Computed values

We ran PBE+D4 on Al₂CuAg (Pmm2, no. 25) (+4.5% uniaxial strain along [001]) and found that its V/N is 15 A^3/atom.
We ran GW (G0W0@PBE) on ScGe₂SbSe₅ (P3m1, no. 156) and found that its calculated VBM–CBM gap is 0.9 eV.
We ran rev-vdW-DF2 on TiZrBa₂O₆ (Amm2, no. 38) (+3% biaxial strain in the (001) plane) and found that its effective mass of electrons is 1.69 mₑ.
We ran PBE on Ni₂Pt₂SiGe₃ (Pm, no. 6) (-3% biaxial strain in the (001) plane) and found that its density of electronic states g(E) within roughly 0.2 eV on either side of the Fermi level is 0.390 states/eV per atom, its ΔE vs. the undeformed cell is 19.22 meV per atom and its half-trace of the in-plane stress tensor (compression negative) is -6.894 GPa.
When Pt₃Ge₂ (Cmcm, no. 63) (-2.4% uniaxial strain along [010]) is calculated with PBEsol, the V/N is 16 A^3/atom. Experimentally, unstrained Pt3Ge2 (Pnma) has a volume of 15.83 Å³/atom (diffraction).
When SnCu₂Tl₂S₄ (Ibam, no. 72) (+1.2% biaxial strain in the (100) plane) is calculated with PET-OMat-S (machine-learned potential), the V/N is 24 A^3/atom. Experiment gives unstrained SnCu2Tl2S4 (Ibam) a volume of 22.58 Å³/atom (175 K, diffraction).
We ran LDA on Ga₆PAs₅ (Cm, no. 8) (on the lattice of In6PAs5) and found that its calculated VBM–CBM gap is 0.0 eV.
When FeNaSe₂ (C222₁, no. 20) is calculated with HSEsol, the calculated direct gap E_g,dir is 1.794 eV and the largest on-site spin moment is 3.611 Bohr magnetons.